ordered Ge0.1Si0.9 (space group Cm, monoclinic), neutral Si monovacancy (site 8 of 9), 30-atom simulation cell by PBE (remark: doubtful: the moment doesn't fit the electron count, so bands are partly filled on this k-mesh) => net spin moment of the cell 0.540 μB, largest spin moment on one atom 0.105 μB
6H-ZnS (space group P63mc, hexagonal), (10-10) slab, t_film = 7.5 Å by LDA => mean distance to the nearest neighbour 2.191 Å, distance between the film's outermost nuclei 6.988 Å, shortest distance between two atoms 2.061 Å
KFe2As2 (space group I4/mmm, tetragonal), (101) slab, t_film = 7.1 Å by PBE => theoretical band gap 0.0 eV [measured: bulk KFe2As2 (I4/mmm): band gap = 0 eV (a metal, no gap)]
KMnBi (space group P4/nmm, tetragonal), neutral antisite Bi on the Mn sublattice, 24-atom simulation cell by r2SCAN => mean outward shift of the defect site's first shell of neighbours 0.291 Å, largest shift of a host atom 0.291 Å
trigonal Te (space group P3221) by HSE06 => theoretical band gap 0.6 eV [measured: band gap = 0.33 eV]
ordered GaAs0.4Sb0.6, (100)-oriented film, ~8 Å thick ({110} of the parent cubic lattice), outermost As replaced by P by r²SCAN+rVV10 => ionization potential 5.0 eV
ZrSn2Se6 (space group C2/m, monoclinic), ultrathin sheet, 2-layer by PBE => ionization potential 5.7 eV
Ge5C3 (space group P-43m, cubic) by PET-OMat-S (machine-learned potential) => shear modulus (Hill average) 88.87 GPa, Young's modulus (Hill average) 215.6 GPa, highest zone-centre vibration of the computed cell 592.8 cm⁻¹, energy of mixing from C and Ge in the Fd-3m structure 573.4 meV/atom, Poisson's ratio (Hill average) 0.213, Vickers hardness (empirical estimate) 13.42 GPa
TaTi3Si3Ge (space group Pmm2) by r2SCAN => lattice constant a 3.586 Å, lattice constant b 4.494 Å, lattice constant c 7.518 Å
t-ZrO2, Nb on the Zr site, sublattice concentration 1/8 by PBE => net spin moment of the cell 1 μB, largest spin moment on one atom 0.442 μB
TaMoC2 (space group P-6m2, hexagonal), neutral interstitial H, 36-atom simulation cell by r2SCAN => largest shift of a host atom 0.056 Å
ZrCuSiP (space group P4/nmm, tetragonal), (100) slab, t_film = 3.6 Å by MACE-MPA-0 (machine-learned potential) => surface energy 1.4 J/m²
Cs5RbCl6 (space group P-3m1) by MACE-MPA-0 (machine-learned potential) => shear modulus (Hill average) 5.95 GPa, Young's modulus (Hill average) 15.60 GPa, elastic constant C11 20.90 GPa, elastic constant C12 8.82 GPa, elastic constant C13 11.18 GPa, elastic constant C33 19.88 GPa
LiMnNbO4 (space group P4322) by r2SCAN => largest spin moment on one atom 4.490 μB
In2Ga4SeS5, Zn on the Ga site (site 1 of 4) in a sheet, sublattice concentration 1/12 by PBE => net spin moment of the cell 1 μB, largest spin moment on one atom 0.087 μB
Ga2Ge2O7 (space group C2/c), (001) surface, 13.9 Å film by PW91 => ionization potential 7.4 eV
ordered InTe0.5Se0.5 (space group R3m, rhombohedral), ultrathin sheet, 2-layer by PW91 => mean electron mass 0.14 electron masses
In7AlN8 (space group P-42m), neutral Al interstitial, 32-atom cell, from the pure elements by PBE => defect formation energy 2.0 eV
MgZnSe2 (space group R-3m), Cu substituting for Zn, 1 in 7 by PBE => substitution energy 1.2 eV
Pb3Se2Te (space group P-3m1, trigonal), Ga on the Pb site (next to 3 Se and 3 Te), -1.5% (0001) biaxial strain ({111} of the parent cubic lattice), 16.7% Ga-doped by AM05 (remark: doubtful) => net spin moment of the cell 0.001 μB, largest spin moment on one atom 0.000 μB
MnRh2O4 (space group Fd-3m), neutral O vacancy, 28-atom cell by PBEsol => mean outward shift of the defect site's first shell of neighbours -0.140 Å, largest shift of a host atom 0.254 Å
ilmenite MgSnO3 by LDA => hole mass (harmonic mean over directions) 1.777 m_e
InAl5N6 (space group C2/m, monoclinic) by BLYP (remark: doubtful) => hole mass (harmonic mean over directions) 1.129 m_e
bulk Janus 2H-MoSSe, Bi on the Mo site, sublattice concentration 1/8 by r²SCAN+D3(BJ) => lattice constant a 3.341 Å, lattice constant c 12.48 Å, mean distance from the doped site to its 6 nearest neighbours 2.678 Å, change in volume per atom 5.271 %
AlGa5PAs2Sb3 (space group Pm, monoclinic) by LDA => energy of formation -0.2 eV per atom
MgAs2O6 (space group P42/mnm, tetragonal), (100) slab, t_film = 6.7 Å by PBEsol => electron affinity 6.2 eV
MgCuSb (space group I-4m2, tetragonal), neutral Cu monovacancy, biaxially strained by -1.5% in the (001) plane, cell of 24 atoms by PBEsol => density of states within about 0.4 eV of the Fermi level 0.166 states/eV per atom
AgAl (space group R-3m, rhombohedral), (10-11) slab, t_film = 5.1 Å by r2SCAN (remark: doubtful: it includes the strain energy of another functional's geometry) => surface energy 0.9 J/m²
ordered Al0.5Ga0.5As (space group Cm, monoclinic) by GFN1-xTB (tight binding) => volume 23 Å³ per atom
B19 MoIr (space group Pmma, orthorhombic), (100) slab, t_film = 11.1 Å by PBEsol (remark: doubtful: it includes the strain energy of another functional's geometry) => surface energy 2.9 J/m²
Tl3Br2I (space group P-6m2, hexagonal), (11-20) slab, t_film = 9.1 Å by PBEsol => ionization potential 5.1 eV
CdMnCl4 (space group P2/m), sheet, 2 layers by LDA => electron affinity 4.9 eV